Computed values

Crystal, Space group, expt., Theory, V/N [Å³/atom]
lead metaniobate, Pbcn, PbNb2O6 (R3m): volume = 13.62 Å³/atom (diffraction), r²SCAN, 13.7